r2SCAN gives U3TiSb5 (space group P63/mcm) a density of 9.87 g/cm³, an energy above competing phases of -62 meV/atom, a cohesive energy of 4.45 eV/atom and a states at Fermi level of 0.62 per eV per atom. r2SCAN predicts that Ca12Ni2Zn3 (space group I4/mmm) has a net magnetic moment of 0.00 μB/atom. r2SCAN+rVV10 predicts that H2TeO4 (space group Pc) has a net magnetic moment of 0.00 μB/atom. r2SCAN predicts that Li3BN2 (space group I-42d) has a net magnetic moment of 0.00 μB/atom. PBEsol+Gutzwiller predicts that Ni9H (space group P-3m1) has a mass enhancement by the Gutzwiller approximation of 1.37, an electronic heat capacity coefficient γ by the Gutzwiller approximation, per formula unit of 60.3 mJ/(mol K²) and a root-mean-square local moment along one axis by the Gutzwiller approximation, on the most magnetic site of 1.59 μB. HSE06 gives Na2PdTe2 (space group Cmc21) a net magnetic moment of 0.00 μB/atom. PBE gives Lu(OH)2Cl (space group P21/m) a volume of 11.9 Å³/atom. When it is measured, the volume is 11.46 Å³/atom (140 K, diffraction). PBE0 predicts that TaBO4 (space group I41/a) has a computed least direct gap of 5.70 eV, a density of 8.78 g/cm³ and an energy above competing phases of 221 meV/atom. As measured, TaBO4 (behierite, I41/amd) has a density of 7.86 g/cm³.